Calculated properties

According to PBEsol+U, the magnesium cadmium zinc oxide Mg3CdZn2O6 (Cm, No. 8) (+1.2% isotropic strain within the (001) plane) (remark: doubtful: it includes the strain energy of another functional's geometry) has a strain-induced change in total energy of 3.729 meV atom⁻¹.

At the DFT (PBEsol) level, TaNb3As2Sb2 (Cm, No. 8) shows a ⟨d_NN⟩ (Sb site, 6-fold coordination) of 2.753 Å.

At the PBE+U level, the strontium nickel molybdenum oxide Sr4NiMoO8 (Cmmm, No. 65) shows a ΔH_f of -2.67 eV/atom.

At the HSEsol level, MnSe (R-3m) (+1% biaxial strain in the (11-20) plane) shows a calculated band-gap energy of 2.03 eV. Experimentally, unstrained MnSe (NaCl type, Fm-3m) has a band gap of 2.5 eV.

According to PBEsol+D3(BJ), ZnSiN2 (R3m, No. 160) has a calculated minimum direct energy gap of 0.725 eV.

At the DFT (PBE) level, the hafnium zirconium oxide HfZr3O8 (I-42m, No. 121) shows a ΔH_f of -3.48 eV/atom.

According to r2SCAN meta-GGA, the magnesium zirconium oxide Mg2ZrO4 (Fd-3m, No. 227) has a mean atomic volume of 11.5 Å³/atom.

According to DFT (PBE), Ni2In-type MnPtGa (collinear AFM, moments changing sign from one (0001) plane to the next) has a calculated band-gap energy of 0.00 eV.

At the MACE-MPA-0 (machine-learned potential) level, BaTiSe3 (Amm2) shows a frequency of the lowest Γ-point optical mode (negative values denote imaginary frequencies) of 33.67 cm^-1.

At the rev-vdW-DF2 level, Ag2CuIn intermetallic (P3m1, No. 156) (+4.5% shear deformation between [11-20] and [0001]) shows an average DOS within approximately ±0.2 eV of the Fermi level of 0.292 states/eV per atom, a mean Fermi velocity ⟨v_F⟩ of 10.26 10⁵ m/s, a strain-induced change in total energy of 3.215 meV atom⁻¹ and a τ of 1.208 GPa.

At the SevenNet-l3i5 (machine-learned potential) level, MnCo3 intermetallic (P4/mmm, No. 123) shows a compression modulus of 473 GPa.

At the r2SCAN+rVV10 level, the zirconium sulfide ZrS3 (P2_1/m, No. 11) shows a calculated band-gap energy of 1.43 eV. Experiment gives ZrS3 (P21/m) a band gap of 1.91 eV.

According to PET-OMAD-S (machine-learned potential), Bi5Sb3Se12 (Pm, No. 6) has a mean atomic volume of 27.1 Å³/atom.

According to DFT (PBE), the tungsten vanadium carbide WVC2 (Pmm2, No. 25) has a cell parameter a of 2.778 Å, a length of lattice vector b of 2.881 Å, a unit-cell edge length c of 4.981 Å, a ρ of 10.78 g/cm³, a mean nearest-neighbour (NN) spacing of 2.157 Å and a shortest W–X distance (X in the first shell) of 2.173 Å.

According to DFT (PBE), the strontium lanthanum ruthenium oxide Sr2LaRuO6 (R-3, No. 148) ((11-20) biaxial strain, ε_∥ = +3%, ε_⊥ = 0) has a calculated band-gap energy of 0.46 eV.

According to DFT-LDA, the hafnium titanium oxide HfTi3O8 (P2/m, No. 10) has a cell parameter a of 4.602 Å, a length of lattice vector b of 2.999 Å, a unit-cell edge length c of 9.212 Å, a ρ of 5.879 g/cm³, a mean nearest-neighbour (NN) spacing of 1.953 Å and an interaxial angle β in the conventional cell of 90.10 °.